DFT results

InBiS2 (space group C2/m), at 1.5 GPa / DFT (PBEsol) / mean atomic volume: 24.6 Å3/atom
ScAg3As2O8 (space group C2/m), +0.8% biaxial strain in the (100) plane / r2SCAN meta-GGA / strain energy per atom: 0.506 meV atom⁻¹ / mean biaxial stress (tension positive): 0.987 GPa
Sb6TeO12 (space group R-3) / SevenNet-l3i5 (machine-learned potential) / mean atomic volume: 17.5 Å3/atom
A15-type V3Ge, +1.5% uniaxial strain along [110] / HSE06 hybrid DFT (remark: doubtful: the cells may differ in a second way, such as a distortion that only some of them made, so their differences needn't come from the stated change) / mean atomic volume: 13.2 Å3/atom; vs measured: unstrained V3Ge (Pm-3n): volume = 13.65 Å³/atom (diffraction)
Rb2KCu3Sb2 (space group R-3m) / MACE-MPA-0 (machine-learned potential) / formation enthalpy: -0.18 eV atom⁻¹
Cd4HfSiO8 (space group P2/m) / SevenNet-l3i5+D3(BJ) (machine-learned potential) / bulk modulus B: 155 GPa
Mg2Cd3S4Se (space group Imm2) / r2SCAN meta-GGA / calculated band gap: 2.13 eV
MnCoPt2Ni2 (space group P2) / r2SCAN meta-GGA (remark: doubtful: it includes the strain energy of another functional's geometry) / formation enthalpy: -0.14 eV atom⁻¹
Lu2Zr2S7 (space group Fd-3m), on the lattice of La2Zr2S7 / HSE06 hybrid DFT / calculated minimum direct energy gap: 1.601 eV
Ag8In3Sn (space group R3m) / HSE03 / density of electronic states g(E) within roughly 0.4 eV on either side of the Fermi level: 0.314 states/eV per atom
hafnium oxide (HfO2) (space group Pbca) / DFT (PBEsol) / mean atomic volume: 12.8 Å3/atom; vs measured: volume = 11.04 Å³/atom (diffraction)
Al4Si2SeS (space group P1) / PET-OMAD-S (machine-learned potential) / bulk modulus B: 61 GPa
CrCoCuCd (space group P4/nmm), on the lattice of CrCoCuIn / r2SCAN meta-GGA / density of electronic states g(E) within roughly 0.2 eV on either side of the Fermi level: 0.668 states/eV per atom / spin polarization near the Fermi level: 39.21 % / maximum spin magnetic moment on a single atom: 2.939 μ_B
Pd8CuAuIn6 (space group I4/mmm) / r2SCAN meta-GGA / mean atomic volume: 16.8 Å3/atom
Cs2NaMnH6 (space group P-3m1), spins parallel / PBEsol+SOC / magnetization M: 0.20 Bohr magnetons per atom
CoAu2In (space group Pmmm) / SevenNet-0 (machine-learned potential) / bulk modulus B: 115 GPa
Rb2Au6SnGe (space group R3m) / r2SCAN meta-GGA / E_onset (α = 10 μm⁻¹): 0.912 eV / reflectivity at 589 nm: 43.87 % / refractive index at 589 nm: 2.900 / extinction coefficient k at 589 nm: 2.336 / extinction coefficient k at 193 nm: 1.416
Hf4RhCu (space group Cmmm) / r2SCAN meta-GGA / density of electronic states g(E) within roughly 0.2 eV on either side of the Fermi level: 0.532 states/eV per atom
Cu2ZnGeTe4 (space group I-4), +1% uniaxial strain along [001] / HSE06 hybrid DFT / calculated band gap: 0.55 eV
BaMnBi2O8 (space group C2/m) / HSE06 hybrid DFT / avg. NN distance at the Bi site (4 neighbors): 2.000 Å
ordered Sn0.25Ge0.75O2 (space group C2/m), -2% uniaxial strain along [100] / GLLB-SC / me*: 0.27 mₑ
osmium tetroxide (OsO4) (space group I-42m), at 4 GPa / HSE06+D3 / unit-cell parameter a: 4.227 Å / lattice parameter c: 7.821 Å / theoretical density: 6.043 g/cc / average nearest-neighbor distance ⟨dNN⟩: 1.698 Å / shortest O–neighbor distance in the first coordination shell: 1.698 Å / distance from O to its farthest first-shell neighbor: 1.698 Å; vs measured: OsO4 (monoclinic, C2/c) at ambient pressure: density = 5.1 g/cm³ (298 K)
MgZr4N5 (space group Immm), +3% biaxial strain in the (001) plane, other dimensions held / HSE06 hybrid DFT / density of electronic states g(E) within roughly 0.2 eV on either side of the Fermi level: 0.220 states/eV per atom / strain energy per atom: 37.83 meV atom⁻¹ / mean biaxial stress (tension positive): 16.21 GPa
In2CoSn (space group F-43m) / PBEsol+DMFT / maximum dynamically screened moment of a d shell in the paramagnetic state: 1.379 μ_B / maximum instantaneous local moment of a d shell: 1.773 μ_B / quasiparticle mass enhancement: 4.402
Na2PdS2 (space group Cmc2_1) / HSE06 hybrid DFT / calculated minimum direct energy gap: 2.600 eV
Pt7Pb (space group Fm-3m), -2% biaxial strain in the (110) plane / DFT (PBEsol) (remark: doubtful: the average over energy may be far from the value at the Fermi level itself, and can even change the other way) / density of electronic states g(E) within roughly 0.2 eV on either side of the Fermi level: 1.060 states/eV per atom
YZrSbO6 (space group P-31m) / DFT (PBEsol) / formation enthalpy: -2.73 eV atom⁻¹
MgSiSbAs (space group I212121) / HSE06 hybrid DFT / calculated minimum direct energy gap: 1.269 eV
tetragonal Ru2Si3 (space group P-4c2) / HSE06 hybrid DFT / calculated minimum direct energy gap: 0.893 eV; vs measured: band gap = 0.44 eV (tetragonal, high-temperature phase, above 1200 K, high-temperature resistivity)
InAlO3 (space group R3c) / AM05 / hole eff. mass (directional harmonic avg.): 2.846 mₑ
MoCr2AlC2 (space group P6_3/mmc) / r2SCAN+rVV10 / mean atomic volume: 11.4 Å3/atom
Li8Ge (space group I4/mmm) / DFT-LDA / calculated band gap: 0.00 eV